1T-SnSSe, two-dimensional structure, 1 layer by HSEsol (remark: doubtful) → ionization potential 6.6 eV
CdMgSTe (P3m1), (112̄0) face, 6.5 Å film by HSE06@PBE → ionization potential 6.3 eV
YNbO4 (P21), (100) surface, 10.4 Å film by PBE → ionization potential 6.8 eV
LiBeAs (P4/nmm), (100) face, 11.2 Å film by PBEsol → ionization potential 4.2 eV
Ga₂PSb (P3m1), (112̄0) face, 4.1 Å film by PBEsol → ionization potential 5.4 eV
alpha-quartz SiO2 (P3221), (0001) surface, 7.4 Å film by PBE → ionization potential 8.5 eV [expt.: SiO2 (amorphous): ionisation energy 9.4 eV]
Y2Ni2SiTe (R3m), (11-20) surface, 4.3 Å film by PBE → ionization potential 2.5 eV
HgZnF₄, film with its surfaces parallel to the (100) planes, about 10 Å thick ({110} on the underlying tetragonal axes), with Cl for the outermost F by WC → ionization potential 6.5 eV
CuPt-ordered In₂AsSb (R3m), (112̄0) face, 4.5 Å film by PBE → ionization potential 4.9 eV
GaAl2P3 (Imm2), (010) surface, 17.5 Å film by r2SCAN → ionization potential 5.8 eV
SnGeS₂Se₂ (Pm), two-dimensional structure, 3 layers by r2SCAN+rVV10 (remark: doubtful) → ionization potential 5.8 eV
beta-TaNO (P21/c), (001) surface, 7.7 Å film by PBEsol → ionization potential 6.9 eV
SnSi₂Ge₃ (I4̄m2), (100) face, 4.0 Å film, hydrogen-capped by HSE06 → ionization potential 5.1 eV
monoclinic Ga₂O₃, (100) face, 17.9 Å film by PBEsol+D3(BJ) → ionization potential 7.1 eV
CsPbBr₃ (I4/mcm), (100) face, 7.9 Å film by LDA → ionization potential 6.2 eV [expt.: CsPbBr3 (Pnma): ionisation energy 5.8 eV (film)]
HfSTe, two-dimensional structure by rSCAN → ionization potential 4.8 eV